Computed values

scheelite hafnium germanate, +2.4% uniaxial strain along [100], other dimensions held by HSE06+BSE → refractive index at 589 nm with excitons 2.120
RbClF2 in R-3m, rhombohedral by DFT-PBEsol → mean electronic relative permittivity 2.054, long-wavelength refractive index (mean over directions) 1.433, birefringence (extraordinary less ordinary index) 0.233
CsNaK4I6 in C2/m, monoclinic by DD-r2SCANH+SOC → computed band gap 6.04 eV
In2NiCu in P4/mmm, tetragonal by DFT-HSE06 → density of states within about 0.2 eV of the Fermi level 0.201 states/eV per atom, mean Fermi velocity 11.72 10⁵ m/s
ordered In0.25Al0.75As in Amm2, orthorhombic by DFT (LDA) → volume 23.5 Å³ per atom
BeHg2TeSe2 in Cmc21, orthorhombic by HISS → mean electron mass 0.11 electron masses
Fr2KLaI6 in Fm-3m, cubic by PET-MAD-S 1.6 (machine-learned potential) → energy of formation -1.89 eV per atom
Sc2Te3 in P-3m1 by r2SCAN+D3(BJ) → volume 30.5 Å³ per atom [experiment: Sc2Te3 (Fddd): volume 29.41 Å³/atom (298 K, diffraction)]